Computed values

1. tetragonal Fe$_{2}$Pt$_{8}$CoNi$_{5}$ (I$\bar{4}$2m): EAM (force field) B$_{0}$ 209 GPa
2. SnSi2C3 (Imm2): PET-MAD-S 1.6 (machine-learned potential) B$_{0}$ 188 GPa
3. trigonal YSc$_{2}$N$_{3}$ (P$\bar{3}$m1): PET-MAD-S 1.6 (machine-learned potential) B$_{0}$ 172 GPa
4. monoclinic Cd$_{5}$Hg$_{2}$ZnSe$_{8}$ (Cm): DFT (PBEsol) B$_{0}$ 53 GPa
5. Co2Cu (P-3m1): MEAM (force field) B$_{0}$ 193 GPa
6. Hf4C3N (Pm-3m): DFT (PBE) B$_{0}$ 243 GPa
7. GeSb2STe3 (R3m): DFT-LDA B$_{0}$ 47 GPa
8. YScAlN3 (P3m1): PET-OMat-S (machine-learned potential) B$_{0}$ 186 GPa
9. Pb6SSe2Te3 (C2/m): PET-OMat-S (machine-learned potential) B$_{0}$ 44 GPa
10. monoclinic Sc$_{2}$GaIn$_{3}$N$_{6}$ (C2/m): PET-OMAD-S+D3(BJ) (machine-learned potential) B$_{0}$ 205 GPa
11. NaH (Fm-3m): r²SCAN+D3(BJ) B$_{0}$ 26 GPa [expt.: bulk modulus = 19.4 GPa (powder, high-pressure X-ray diffraction)]
12. rhombohedral Zr$_{3}$Te$_{2}$S (R32): DFT-LDA (remark: doubtful: differences from other cells or methods may come from unequal k-meshes, smearings or other settings) B$_{0}$ 121 GPa
13. monoclinic WMo$_{2}$S$_{3}$Se$_{3}$ (Cm): PET-OMAD-S+D3(BJ) (machine-learned potential) B$_{0}$ 73 GPa
14. monoclinic Ni$_{2}$Pt$_{2}$GeSi$_{3}$ (Pm): PET-OMat-S (machine-learned potential) B$_{0}$ 157 GPa
15. rhombohedral Li$_{2}$TaNbO$_{6}$ (R3): DFT (PBEsol) B$_{0}$ 121 GPa
16. cubic MgAg$_{2}$La (Fm$\bar{3}$m): DFT (PBEsol) B$_{0}$ 64 GPa